First-principles data

HfZn2SiO6 (R3, no. 146) / HSE06 / V/N: 10.0 A^3/atom
Sn3Ge12C (P3m1) / PBEsol / V/N: 23.6 A^3/atom
NiCo2FeMn (Fmm2, no. 42), biaxial ε_∥ = -2.4%, (001) plane / SevenNet-0 (machine-learned potential) (remark: doubtful: it relaxed to a cell whose proportions differ from the given one's by over 8%) / V/N: 10.5 A^3/atom
PtZrGe2 (P4/nmm, no. 129) / MACE-MPA-0 (machine-learned potential) / V/N: 17.7 A^3/atom
Sr2SiGeH12 (R-3m), +1.2% biaxial strain in the (0001) plane / SOGGA / V/N: 9.8 A^3/atom
Ca2PdPt5Al4 (Cmmm) / vdW-DF-cx / V/N: 17.7 A^3/atom
SnHf3O8 (R-3m, no. 166), P = 15 GPa / PET-OMat-S+D3(BJ) (machine-learned potential) / V/N: 10.3 A^3/atom
NaClF6 (R-3m, no. 166) / HSE06 / V/N: 14.5 A^3/atom
GaNa3I4 (I4/mmm, no. 139) / PET-OMat-S (machine-learned potential) / V/N: 35.5 A^3/atom
PbAgLa (P6_3mc, no. 186) / PET-MAD-S 1.6 (machine-learned potential) / V/N: 27.5 A^3/atom
AlW2V3 (P4/mmm, no. 123) / PET-OMat-S (machine-learned potential) / V/N: 14.7 A^3/atom
Ti2SnS3Se3 (P3m1), -0.5% uniaxial strain along [1-100] / rev-vdW-DF2 / V/N: 21.6 A^3/atom
ZnAg2SiS4 (Pc, no. 7), +1.5% [010] uniaxial strain / HSE06 / V/N: 21.2 A^3/atom
CuRuP (F-43m, no. 216) / LDA / V/N: 12.9 A^3/atom
HfMn3Ga8 (P3m1), at 3 GPa / SevenNet-l3i5 (machine-learned potential) / V/N: 15.9 A^3/atom
Pt3CoNb4Ge4 (Pm, no. 6) / MACE-MPA-0 (machine-learned potential) / V/N: 15.6 A^3/atom
Hg2Pd (C2/m, no. 12) / PBEsol / V/N: 18.8 A^3/atom
AuIn3P2Te2 (P-4m2) / HSE06 / V/N: 29.2 A^3/atom
MgPt2Zr (P4_2/mmc, no. 131) / r2SCAN / V/N: 17.4 A^3/atom
LiFeBr2I2 (C2), +1.5% biaxial strain in the (001) plane / HSE06 / V/N: 40.2 A^3/atom
Cu3Fe2Ge (P6_3/mmc, no. 194) / PBEsol / V/N: 12.1 A^3/atom
Mo2S3 (P21/m), +2.25% biaxial strain in the (001) plane / PBEsol / V/N: 16.3 A^3/atom; vs expt.: unstrained Mo2S3 (P21/m): volume = 16.48 Å³/atom (diffraction)
ZnGeSe (P3m1, no. 156) / PBEsol / V/N: 19.0 A^3/atom
ReNb8 (I4/mmm, no. 139) / vdW-DF3-opt2 / V/N: 17.3 A^3/atom